First-principles data

SnSi5C6 (P3m1), neutral Si vacancy (site 3 of 5), 36-atom cell, from the pure elements | DFT (LDA) (remark: doubtful: it includes the strain energy of another functional's geometry) | formation energy 7.80 eV
FeSi-type RuSi (#198), neutral Si_Ru center, 32-atom cell | PW91 (remark: doubtful) | net spin magnetic moment per cell 0.333 Bohr magnetons | largest atomic spin magnetic moment 0.033 Bohr magnetons
CoAl (P213) | DFT (LDA) | mean density of states in a window of roughly ±0.4 eV centred on E_F 0.903 states/eV per atom
Sr4Zr3SnO12 (P4/m) | DFT-PBEsol (remark: doubtful: it includes the strain energy of another functional's geometry) | SrSnO3–SrZrO3 mixing energy (I4/mcm endmembers as reference) -11.20 meV atom⁻¹
chalcopyrite CdGeAs2, (110) facet, 16.8 Å film | PW91 | calculated bandgap energy 0.59 eV; vs experiment: bulk CdGeAs2 (I-42d): band gap 0.57 eV
h-ZrRuP (P-62m) | DFT (LDA) | E_f -1.23 eV/atom
CaF2 (#225) | DFT-PBE | calculated width of the largest electronic gap close to E_F 7.466 eV | calculated energy separation between the highest filled and lowest empty states 7.466 eV; vs experiment: band gap 11.8 eV
α-CsCl | HSE06@PBE | calculated minimum vertical band gap 6.643 eV; vs experiment: band gap 8.3 eV (CsCl type, mostly low-temperature values)
HfVO4 (#65) | DFT-PBEsol | largest atomic spin magnetic moment 1.017 Bohr magnetons
NaGa4 (#139), neutral V_Na center, 25-atom cell | DFT-PBEsol | mean density of states in a window of roughly ±0.4 eV centred on E_F 0.261 states/eV per atom
KMgAs (P4/nmm), (100) surface, 4.6 Å film | RPBE (remark: doubtful: it includes the strain energy of another functional's geometry) | surface formation energy 0.43 J/m^2
RuPt (#187), (11-20) facet, 6.8 Å film | DFT-r2SCAN | mean density of states in a window of roughly ±0.2 eV centred on E_F 1.427 states/eV per atom
fluorite-type SrCl2, Hg_Sr center, 1 in 16 | DFT-PBE (remark: doubtful: it includes the strain energy of another functional's geometry) | substitutional energy 6.32 eV
SnPtS4 (#10) | PBE+D3(BJ) | E_f -0.51 eV/atom
ordered Ga0.75Al0.25P0.5As0.5 (#1), Cd_Al center, 1 in 4 | DFT-PBE | substitutional energy 1.63 eV
ordered Ga0.25Al0.75P0.5Sb0.5 (#160), (11-20) facet, 4.2 Å film | DFT-PBE | surface formation energy 0.42 J/m^2
PtTe (#166), nanosheet, 2 layers | r2SCAN+D3(BJ) | cleavage energy E_cl 0.74 J/m^2
Pb5SSe2Te2 (R3m), (11-20) surface, 6.6 Å film | DFT-PBEsol | EA 4.07 eV
InGaSe2 (P63mc), sheet, 2 layers | PBE+D3(BJ) (remark: doubtful) | ionization potential (IP) 5.76 eV
Al2S3 (R-3c) | DFT-PBEsol | cell volume per atom 17.1 Å3/atom
ordered FeSe0.25S0.75, nanosheet | WC | E_f -0.50 eV/atom
GeSb2Se4 (R3m) | rev-vdW-DF2 | calculated bandgap energy 0.28 eV
As2Te3 (#12), nanosheet, 1 layer | HSE06@PBE | calculated bandgap energy 1.04 eV; vs experiment: bulk As2Te3 (monoclinic, C2/m): band gap 1.0 eV (0 K)
CsNC (#38), neutral V_N center, 36-atom cell | DFT-PBEsol (remark: doubtful) | largest atomic spin magnetic moment 2.370 Bohr magnetons
InAl2N3 (#36) | DFT-PBEsol | G_H 87.36 GPa | modulus of elasticity (Hill average) 224.9 GPa | ν_H 0.287 | Vickers hardness (empirical model) 13.19 GPa | isotropic aggregate V_P 7.750 km/s | polycrystalline shear wave velocity 4.235 km/s
Sb2Te3, nanosheet | LAK | ionization potential (IP) 5.00 eV
BaSnF6 (#148), (11-20) facet, 11.4 Å film | DFT-r2SCAN | EA 3.93 eV
ordered Na0.5Li0.5Ta0.5Nb0.5O3 (#146) | SevenNet-l3i5 (machine-learned potential) | E_f -2.55 eV/atom
B2NP (#156), (11-20) facet, 5.8 Å film | DFT-PBE | EA 4.41 eV
ordered Hf0.5Zr0.5SiO4 (#119), B_Si center (site 2 of 2), 1 in 8 | HSE06@PBE | calculated width of the largest electronic gap close to E_F 5.502 eV | calculated energy separation between the highest filled and lowest empty states 0.957 eV | net spin magnetic moment per cell 1 Bohr magnetons | largest atomic spin magnetic moment 0.128 Bohr magnetons
zinc-blende AlP (#216), (110) facet, 9.7 Å film | DFT-PBEsol | average nearest-neighbour interatomic distance 2.346 Å | z_max − z_min of the slab's atomic positions 8.111 Å | minimum interatomic distance 2.323 Å
LuAl3O6 (R3), Ge substituting for Al (site 1 of 3), 1 in 12 | PBE+D3(BJ) | net spin magnetic moment per cell 1 Bohr magnetons | largest atomic spin magnetic moment 0.571 Bohr magnetons